orthorhombic Cs₃AsO₄ in #44 | HSE06 | volume 24.5 Å³/atom [observed: Cs3AsO4 (Pnma): volume = 23.30 Å³/atom (diffraction)]
monoclinic CrRu₂Rh₆ in #12 | MACE-MPA-0 (machine-learned potential) | volume 13.9 Å³/atom
VCu2 in Cmcm | MACE-MPA-0 (machine-learned potential) | volume 12.5 Å³/atom
monoclinic IrPt₂PdSi₄ in #6 | PET-OMat-S (machine-learned potential) | volume 15.0 Å³/atom